{"formula": "ordered Mg0.75Zn0.25O", "sg": "Pm-3m", "xc": "DFT (PBE)", "lattice parameter a [Å]": 4.276}
{"formula": "Ga3P2As", "sg": "Imm2", "xc": "DFT (PBEsol)", "lattice parameter a [Å]": 3.898, "unit-cell parameter b [Å]": 11.69, "length of lattice vector c [Å]": 5.505, "mass per unit volume [g/cc]": 4.584, "average distance from each atom to its closest neighbor [Å]": 2.367, "shortest interatomic distance [Å]": 2.354}
{"formula": "Mn2AuAl", "sg": "Pmmm", "xc": "DFT (PBEsol)", "lattice parameter a [Å]": 2.802, "unit-cell parameter b [Å]": 3.704, "length of lattice vector c [Å]": 5.421, "mass per unit volume [g/cc]": 9.855, "average distance from each atom to its closest neighbor [Å]": 2.635, "shortest interatomic distance [Å]": 2.586}
{"formula": "RhPtO4", "sg": "Cmmm", "xc": "DFT (PBE)", "lattice parameter a [Å]": 6.423, "unit-cell parameter b [Å]": 6.474, "length of lattice vector c [Å]": 3.159}
{"formula": "Ba2ZnGe2O7", "sg": "P-421m", "case": "Al substituting for Ge, 1 in 4", "xc": "r2SCAN meta-GGA", "lattice parameter a [Å]": 8.394, "length of lattice vector c [Å]": 5.519, "⟨d_NN⟩ (dopant site, 4-fold coordination) [Å]": 1.757, "relative variation of the volume per atom [%]": -0.451}
{"formula": "WMoS2Se2", "sg": "P3m1", "xc": "PBE+D3(BJ)", "lattice parameter a [Å]": 3.219, "length of lattice vector c [Å]": 12.51}
{"formula": "LiNaClBr", "sg": "R3m", "case": "S_Br, -1.5% biaxial strain in the (0001) plane, 1/7 doping", "xc": "DFT (PBE)", "lattice parameter a [Å]": 3.893, "length of lattice vector c [Å]": 19.79, "⟨d_NN⟩ (dopant site, 6-fold coordination) [Å]": 2.734, "relative variation of the volume per atom [%]": 0.205}
{"formula": "Ru", "case": "(10-10) film, about 7 Å thick", "xc": "DFT (PBE)", "lattice parameter a [Å]": 2.722, "unit-cell parameter b [Å]": 4.289, "average distance from each atom to its closest neighbor [Å]": 2.620, "vertical distance between the top and bottom atoms [Å]": 5.223}
{"formula": "GeSiS4", "sg": "I-4", "xc": "DFT (PBE)", "lattice parameter a [Å]": 5.717, "length of lattice vector c [Å]": 8.904}
{"formula": "ordered Hf0.75Zr0.25O2", "sg": "P-42m", "case": "Y_Zr, 1 out of 4", "xc": "r2SCAN meta-GGA", "lattice parameter a [Å]": 5.096, "length of lattice vector c [Å]": 5.200, "⟨d_NN⟩ (dopant site, 4-fold coordination) [Å]": 2.239, "relative variation of the volume per atom [%]": 0.958}
{"formula": "WTaTe4", "sg": "P-6m2", "case": "Fe substituting for W, 1 in 4", "xc": "rev-vdW-DF2", "lattice parameter a [Å]": 3.614, "length of lattice vector c [Å]": 13.77, "⟨d_NN⟩ (dopant site, 6-fold coordination) [Å]": 2.651, "relative variation of the volume per atom [%]": -0.928}
{"formula": "HfSi2N4", "sg": "Cc", "xc": "DFT (PBE)", "lattice parameter a [Å]": 6.270, "unit-cell parameter b [Å]": 9.691, "length of lattice vector c [Å]": 5.725, "conventional unit cell angle β [degrees]": 118.6}
{"formula": "FeSb2", "sg": "Pnnm", "xc": "DFT (PBEsol)", "lattice parameter a [Å]": 5.775, "unit-cell parameter b [Å]": 6.428, "length of lattice vector c [Å]": 3.119, "mass per unit volume [g/cc]": 8.588, "average distance from each atom to its closest neighbor [Å]": 2.525, "shortest interatomic distance [Å]": 2.525, "observed": "a = 5.821, b = 6.51, c = 3.167 Å (marcasite, 20 K, synchrotron powder XRD, on the paper's own axes), density = 8.27 g/cm³ (marcasite, from X-ray cell)"}
{"formula": "tolbachite (CuCl2)", "sg": "C2/m", "case": "Au substituting for Cu, 8.33% Au", "xc": "PBE+D3(BJ)", "lattice parameter a [Å]": 6.930, "unit-cell parameter b [Å]": 3.329, "length of lattice vector c [Å]": 6.618, "⟨d_NN⟩ (dopant site, 4-fold coordination) [Å]": 2.334, "relative variation of the volume per atom [%]": 1.528}
{"formula": "Mo3ReS4Se4", "sg": "Pm", "case": "Br_S (site 2 of 4), 12.5% Br-doped", "xc": "PBE+D3(BJ)", "lattice parameter a [Å]": 5.529, "unit-cell parameter b [Å]": 3.208, "length of lattice vector c [Å]": 12.87, "⟨d_NN⟩ (dopant site, 3-fold coordination) [Å]": 2.822, "relative variation of the volume per atom [%]": 3.501}
{"formula": "In3GaAs2Sb2", "sg": "P3m1", "case": "Ge_Ga, 1 out of 4", "xc": "DFT (PBEsol)", "lattice parameter a [Å]": 4.400, "length of lattice vector c [Å]": 14.36, "⟨d_NN⟩ (dopant site, 4-fold coordination) [Å]": 2.621, "relative variation of the volume per atom [%]": 0.333}